DFT results

Formula	Space group	System	Method	Remark	Result	observed
trigonal S1 Se2 Sn3	P-3m1	-	DFT-LDA	-	V/N 24.8 A^3/atom	-
alpha-PbO2-type tin dioxide	Pbcn	-	DFT (PBEsol)	doubtful: it includes the strain energy of another functional's geometry	formation energy -1.76 eV per atom	SnO2 (tetragonal, P42/mnm): formation enthalpy -580.7 kJ/mol (298 K)
tetragonal diplatinum silicide (Pt2Si)	I4/mmm	+1.5% uniaxial strain along [001]	DFT (PBE)	without LO-TO splitting	highest optical phonon frequency at Γ 318 cm⁻¹	-
cubic Li3 Pb1	Fm-3m	-	DFT (PBE)	-	V/N 18.8 A^3/atom	volume 18.69 Å³/atom (diffraction)
orthorhombic ordered NbW0.5Mo0.5Se4	Imm2	-	LAK	-	calculated Eg 0.00 eV	-
orthorhombic Co5 Fe3	Pmm2	+1.6% biaxial strain in the (010) plane, other dimensions held	DFT (PBEsol)	doubtful	average nearest-neighbour interatomic distance 2.419 Å; minimum first-shell distance around Co 2.412 Å; maximum distance from Co to its first-shell neighbors 2.492 Å	-
δ-AuSn	P63/mmc	+4.5% shear strain between [0001] and [11-20]	DFT (PBEsol)	-	average nearest-neighbour interatomic distance 2.793 Å; minimum first-shell distance around Au 2.771 Å; maximum distance from Au to its first-shell neighbors 2.910 Å	-
cubic Ga3 Li1	Pm-3m	-2.4% biaxial strain in the (111) plane	DFT (PBE)	doubtful	average band velocity magnitude at EF 11.70 10⁵ m/s	-
monoclinic ordered MgSe0.25Te0.75	Cm	-1.5% biaxial strain in the (001) plane	B3LYP	-	calculated minimum direct energy gap 3.292 eV	-
CdZn5O6	P-4m2	-	DFT (PBE)	-	calculated Eg 0.34 eV	-
zinc-blende GaSb	F-43m	-	DFT (PBEsol)	-	HV (empirical estimate) 4.606 GPa; longitudinal acoustic velocity (polycrystalline average) 4.052 km/s; vt (polycrystal) 2.340 km/s; Debye temperature from elastic constants 253.1 K	microindentation hardness 4.48 GPa, longitudinal speed of sound 4.3 km/s, transverse speed of sound 2.52 km/s, Debye temperature 274 K (zincblende, 200 K, calorimetric)
trigonal Al4 In2 N3 Sb3	P3m1	-	r2SCAN+rVV10	-	unit-cell parameter a 3.236 Å; unit cell dimension c 24.67 Å; ρ 5.528 g cm⁻³; average nearest-neighbour interatomic distance 2.277 Å	-
HfGeO4	C2/m	on the lattice of HfTiO4	PBE0	-	calculated Eg 5.94 eV	-
cubic Cu1 Zn1 Zr6	Pm-3	-	SevenNet-0 (machine-learned potential)	-	lowest Γ-point phonon frequency excluding acoustic modes (imaginary reported as negative) 38.17 cm⁻¹	-
Li2EuSiO4	P3121	-	PBE+U	-	unit-cell parameter a 5.075 Å; unit cell dimension c 12.56 Å	-
zinc blende gallium nitride	-	+1.5% uniaxial strain along [111], other dimensions held	MACE-MPA-0 (machine-learned potential)	-	total energy per atom referenced to zero strain 2.893 meV/atom; uniaxial normal stress (compression negative) 5.267 GPa	-
WMoCo6	P4/mmm	-	DFT (PBEsol)	-	net magnetization 0.13 μ_B/atom	-
NbVO5	Cm	-1.5% biaxial strain in the (001) plane	rev-vdW-DF2	-	calculated Eg 1.75 eV	-
monoclinic Al2 In4 P3 Sb3	Cm	+1.2% uniaxial strain along [100]	DFT (PBE)	-	total energy per atom referenced to zero strain 0.845 meV/atom; uniaxial normal stress (compression negative) 0.794 GPa	-
InAlO3	Cm	-	DFT (PBEsol)	doubtful	hole effective mass (harmonic mean over directions) 3.229 m_0	-
monoclinic zirconia	-	-	rigid-ion Morse (force field)	-	bulk modulus B0 196 GPa	bulk modulus 210 GPa (ZrO2 type, 7-coordinated)
rhombohedral ordered Mo0.25W0.75S2	R3m	-2.25% biaxial strain in the (0001) plane	GFN1-xTB (tight binding)	-	V/N 16.4 A^3/atom	-
cubic Co2 Ru1 Si1	Fm-3m	-	DFT (PBE)	doubtful; without LO-TO splitting	highest optical phonon frequency at Γ 271 cm⁻¹	-
Ru2C3	P63/mmc	on the lattice of Ru2B3	LAK	-	density of states within about 0.2 eV of the Fermi energy 0.658 states/eV per atom	-